Calculations on NbAl6 (space group C2/m, #12) (-1.6% axial strain in the [001] direction) with PET-OMat-S (machine-learned potential) yield a volume per atom of 17 Å³/atom.

Calculations on MgZn2O3 (space group I-4m2) (+2% biaxial strain in the (110) plane, other dimensions held) with HSE06@PBE yield a calculated minimum direct energy gap of 3.084 eV. When MgZn2O3 (alloy, P63mc) is measured, the band gap is 3.99 eV (film, optical transmission).

Calculations on Cd8Ge (space group I4/mmm, #139) with HSE06 hybrid DFT yield an enthalpy of formation of 0.1 eV/atom.

Calculations on Zr4NiGaN2 (space group P-6m2, #187) (ε_biax = -1.5% in the (0001) plane) with SOGGA yield a volume per atom of 15 Å³/atom.

Calculations on Ti5ZnSn2 (space group I4/mmm) with DFT (PBEsol) yield a calculated band gap of 0.0 eV.

Calculations on hexagonal Mn3Sn (space group P63/mmc) with DFT (PBEsol) yield a bulk modulus K of 172 GPa. In experiments on it, the bulk modulus is 64.5 GPa (hexagonal kagome, antiferromagnetic, single crystal, 300 K, resonant ultrasound spectroscopy).

With HISS+SOC, we obtain for Si6H12N3OP (space group R3m, #160) a calculated band gap of 4.4 eV.

With HSE06 hybrid DFT, we obtain for Ga2Al2B3As7 (space group R3m, #160) (ε_biax = +1.5% in the (0001) plane) a calculated band gap of 0.9 eV.

Calculations on TiFeIrZn (space group F-43m) (spins tetrahedral) with DFT-LDA yield a DOS within ~0.4 eV of E_F of 1.142 states/eV per atom, a largest on-site spin moment of 0.000 μB and an energy difference E − E(ferromagnetic start) of 27.02 meV per Fe atom.

Calculations on AlBAs2 (space group R3m, #160) with BEEF-vdW yield an enthalpy of formation of 0.0 eV/atom.

Calculations on MnTiF6 (space group P-1) with BLYP yield a magnetic moment per atom of 0.0 μB per atom.

Calculations on LuWN3 (space group R3c, #161) with PET-OMat-S (machine-learned potential) yield a bulk modulus K of 174 GPa.

Calculations on Rh3Te4 (space group C2/m) with r2SCAN meta-GGA yield a mean first-shell distance at the Rh site of 2.910 Å.

Calculations on Sc4In2BN7 (space group I4mm, #107) with vdW-DF2 yield a DOS within ~0.4 eV of E_F of 0.233 states/eV per atom.

Calculations on BaTl2MoWO8 (space group R3m, #160) with PET-OMAD-S (machine-learned potential) yield a volume per atom of 18 Å³/atom.

Calculations on BaAu2Al2 (space group P4/nmm, #129) (P = 2 GPa) with DFT (PBEsol) yield a DOS within ~0.2 eV of E_F of 0.587 states/eV per atom.

With DFT (PBEsol), we obtain for MgAu2Ga (space group P63/mmc) an enthalpy of formation of -0.4 eV/atom.

With r2SCAN meta-GGA, we obtain for Sc6Bi2SbTe3 (space group C2/m, #12) (ε_biax = -4.5% in the (001) plane) a DOS within ~0.4 eV of E_F of 0.517 states/eV per atom, a ΔE vs. the undeformed cell of 34.16 meV atom⁻¹ and an average in-plane normal stress (+ tensile, − compressive) of -4.801 GPa.

With r2SCAN+SOC, we obtain for Y3ScGa2Se6 (space group Cm, #8) (ε_biax = +0.8% in the (100) plane) a DOS within ~0.4 eV of E_F of 0.465 states/eV per atom.

Calculations on LaCuOSe (space group P4/nmm) with HSE06 hybrid DFT yield a calculated minimum direct energy gap of 2.760 eV and a directionally averaged hole effective mass (harmonic mean) of 0.600 m₀. When LaCuOSe (P4/nmm) is measured, the band gap is 2.82 eV. When LaCuOSe (P4/nmm) is measured, the hole mass is 1.6 m_e (film, 1.7e+21 carriers per cm³, Mg-doped, degenerate, Drude analysis with Hall data, free-carrier absorption).

Calculations on ScPtPd2 (space group P4/mmm) with r2SCAN meta-GGA yield a volume per atom of 16 Å³/atom.

Calculations on GaAlP2 (space group P3m1, #156) with WC yield a volume per atom of 20 Å³/atom.

With DFT (PBEsol), we obtain for CrCo7 (space group P4/mmm, #123) (ε_biax = -1.5% in the (001) plane) (remark: doubtful) a volume per atom of 10 Å³/atom.

With HSE06 hybrid DFT, we obtain for SrPdH6 (space group R-3m) (on the lattice of SrNiH6) a calculated minimum direct energy gap of 3.232 eV and a median energy of optical excitations of 6.188 eV.

Calculations on Ti4RuAl5 (space group P4/mmm, #123) with DFT (PBEsol) yield a DOS within ~0.2 eV of E_F of 0.845 states/eV per atom.

Calculations on BaCaMn4Sb4 (space group Pm, #6) (with the lattice vectors of BaCaMn4Bi4) with r2SCAN meta-GGA yield a DOS within ~0.2 eV of E_F of 0.419 states/eV per atom, a spin polarization ratio near the Fermi energy of 20.90 % and a largest on-site spin moment of 4.417 μB.

Calculations on Ti8Ru3Ag (space group P4/mmm, #123) with HSE12s yield a volume per atom of 16 Å³/atom.

With BEEF-vdW, we obtain for Sn2AsP (space group Amm2, #38) (remark: doubtful: it includes the strain energy of another functional's geometry) an enthalpy of formation of 0.0 eV/atom.

With rMS-RPBEl, we obtain for Ti6NiS2 (space group P-62m, #189) a DOS within ~0.2 eV of E_F of 0.507 states/eV per atom.

Calculations on MgV2B6 (space group P6/mmm, #191) with HSE06 hybrid DFT yield a calculated band gap of 0.0 eV.

Calculations on Fe3TlGe2 (space group P6/mmm) with r2SCAN meta-GGA (remark: not the ground state; doubtful) yield an enthalpy of formation of 0.1 eV/atom.

With DFT (PBEsol), we obtain for MgVO3 (space group R-3, #148) (alternating spin-up and spin-down (10-10) planes) a magnetic moment per atom of 0.0 μB per atom.